MgGe3S2Se2 (space group R-3m) was studied in B1WC, where its calculated minimum direct band gap equals 0.919 eV.

C2H8AtN (space group C2/m, no. 12) was studied in ωB97X, where its calculated minimum direct band gap equals 9.139 eV.

Within DFT-HSE06, AlBiO3 (space group R3m, no. 160) is found to have a calculated minimum direct band gap of 4.243 eV, a hole conductivity effective mass (directional harmonic mean) of 1.331 m₀ and a median optical transition energy E_med of 8.360 eV.

Pb2BaCs2Te4 (space group C2/m, no. 12) was studied in DFT-HSE06, where its calculated minimum direct band gap equals 1.398 eV.

Within HSE12, Ba2BiTaO6 (space group R-3) (+1.2% shear strain between [1-100] and [0001]) is found to have a calculated minimum direct band gap of 3.953 eV. Experiment gives Ba2BiTaO6 (R-3) a band gap of 3.2 eV (film, 40 nm, optical absorption).

Within DFT-HSE06, PbCs2Te2 (space group Ibam, no. 72) (+1.2% biaxial strain parallel to (001)) is found to have a calculated minimum direct band gap of 2.099 eV, an E_strained − E_unstrained of 1.081 meV/atom and a ⟨σ∥⟩ (tension positive) of 0.277 GPa.

6H-SiC (space group P6_3mc, no. 186) was studied in B3PW91, where its calculated minimum direct band gap equals 4.613 eV and its median optical transition energy E_med equals 9.136 eV. Experimentally, SiC (cubic, F-43m) has a smallest direct gap of 6.0 eV (300 K).

Si3Ge5O16 (space group P1, no. 1) (pressure: 6 GPa) was studied in TPSS, where its calculated minimum direct band gap equals 3.840 eV.

Within DD-PBE0, C20H10Br8O4 (space group P-1, no. 2) is found to have a calculated minimum direct band gap of 4.096 eV.

n-butane (C4H10) (pressure: 3 GPa) was studied in HSE06+D3, where its calculated minimum direct band gap equals 9.050 eV.

Ba2InSbO6 (space group P4/mmm) was studied in DFT-HSE06, where its calculated minimum direct band gap equals 2.576 eV.

Within optB88-vdW, SnGe6Se3Te4 (space group R3m, no. 160) is found to have a calculated minimum direct band gap of 0.508 eV.